CaSn₂I₆ (R3̄m, rhombohedral) by r²SCAN+rVV10 => crystallographic density D_x 4.72 g/cm^3, signed distance to the hull of all other phases (positive above) 1 meV/atom, cohesive energy E_c 2.95 eV atom⁻¹
Mg3Mn4O8 (R-3m) by r²SCAN+U => magnetic moment per atom 0.00 μ_B/atom
Eu₂HfO₅ (Imm2, orthorhombic) by the Hubbard-I limit (on PBEsol, with multiplets scaled to measurement) => E_CT (VB → 4f) 3.2 eV, lanthanide valence in the Hubbard-I approximation 3
Mn₃O₄ (Cmcm, orthorhombic) by r²SCAN+U => magnetic moment per atom 0.00 μ_B/atom; vs observed: Mn3O4 (body-centred tetragonal, I41/amd): saturation moment per atom = 0.264 μB (0 K)
Ca₂YSbO₆ (C2/m, monoclinic) by r²SCANh => calculated smallest direct gap 5.62 eV, crystallographic density D_x 4.87 g/cm^3
BaNi₃As₃ (Pm3̄n, cubic) by r2SCAN => volume per atom 19.6 Å3/atom
MoBeB (P63/mmc) by r2SCAN => crystallographic density D_x 6.92 g/cm^3, signed distance to the hull of all other phases (positive above) -18 meV/atom, cohesive energy E_c 5.62 eV atom⁻¹, DOS at the Fermi level 0.29 per eV per atom
NbGaAl₂ (I4̄m2, tetragonal) by r2SCAN => ΔE_f -0.44 eV atom⁻¹
GaO (P63/mmc) by HSE06 => volume per atom 13.8 Å3/atom
ZrSi (Pnma, orthorhombic) by PBEsol => volume per atom 17.3 Å3/atom; vs observed: ZrSi (Cmcm): volume = 17.49 Å³/atom (diffraction)
Y₃URu₄ (I4̄3m, cubic) by PBE => crystallographic density D_x 9.63 g/cm^3, signed distance to the hull of all other phases (positive above) 27 meV/atom, cohesive energy E_c 6.02 eV atom⁻¹, DOS at the Fermi level 0.58 per eV per atom
SrEuMgH₆ (P3m1, trigonal) by r²SCAN+rVV10 => crystallographic density D_x 4.30 g/cm^3, signed distance to the hull of all other phases (positive above) 10 meV/atom, cohesive energy E_c 2.81 eV atom⁻¹
Mn₂O₃ (Cc, monoclinic), double counting: following, kelvin: 600 by PBEsol+DMFT at 600 K => magnetic-ion contribution to the states at the poorer edge of that gap 66 %
CaTa2O6 (R32) by r2SCAN => crystallographic density D_x 7.03 g/cm^3, signed distance to the hull of all other phases (positive above) 80 meV/atom, cohesive energy E_c 7.07 eV atom⁻¹
Ca4MnTe5 (R-3m) by r2SCAN => ΔE_f -1.62 eV atom⁻¹
RhPtAs (Pnma, orthorhombic) by r2SCAN => volume per atom 15.6 Å3/atom
InNb₃O₆ (Immm, orthorhombic) by r2SCAN => magnetic moment per atom 0.00 μ_B/atom
AgSbS₂ (P1̄, triclinic) by r²SCAN+rVV10 => magnetic moment per atom 0.00 μ_B/atom
IrTe2 (Pa-3) by r2SCAN => ΔE_f -0.25 eV atom⁻¹
Au₃AsI (R3̄m, rhombohedral) by r²SCAN+D4 => crystallographic density D_x 9.22 g/cm^3
NaTi₂Se₃ (P3̄m1, trigonal), j: 0.28, double counting: fixed, kelvin: 600 by PBEsol+DMFT at 600 K with J = 0.28 eV and a fixed double counting, paramagnetic => E_g (DMFT, paramagnetic) 0.0 eV, mass enhancement m*/m from DFT+DMFT 1.7, γ per formula unit (DMFT) 30.7 mJ/(mol K²), max. long-lived local moment m_z (DMFT, PM phase) 0.6 μ_B, maximum DMFT instantaneous local moment √⟨m_z²⟩ 1.57 μ_B
BaPd₅H₆ (P3m1, trigonal) by r2SCAN => calculated bandgap 0.00 eV
LiMg₂Be₂B (R3̄m, rhombohedral) by r2SCAN => magnetic moment per atom 0.00 μ_B/atom
Hg2Ni2OF6 (Fd-3m) by r²SCAN+U+rVV10 => crystallographic density D_x 7.84 g/cm^3, signed distance to the hull of all other phases (positive above) -40 meV/atom
KCuFeSe2 (P21/c) by r2SCAN => largest local moment 3.22 μ_B, magnetic polarization J 0.00 T, energy change from FM to the most stable non-FM ordering -31 meV per magnetic atom
Cs₂NiO₃ (P1̄, triclinic) by r²SCAN+U => signed distance to the hull of all other phases (positive above) 52 meV/atom
Ti₃Sn (Pm3̄m, cubic) by PBE => calculated bandgap 0.00 eV
ZnMn2O4 (Fddd) by r²SCAN+U+rVV10 => volume per atom 10.7 Å3/atom; vs observed: ZnMn2O4 (I41/amd): volume = 10.80 Å³/atom (diffraction)
MgC₂ (P4₂/mnm, tetragonal) by r2SCAN => crystallographic density D_x 2.09 g/cm^3, signed distance to the hull of all other phases (positive above) 323 meV/atom; vs observed: density = 2.1 g/cm³ (tetragonal)
Zn₂BeN₂ (P6₃/mmc, hexagonal) by HSE06 => calculated smallest direct gap 0.82 eV, crystallographic density D_x 5.56 g/cm^3
ReCl₄ (Cmce, orthorhombic) by r²SCAN+rVV10 => ΔE_f -0.83 eV atom⁻¹
FeBe₃ (P6₃/mmc, hexagonal) by PBE => magnetic moment per atom 0.00 μ_B/atom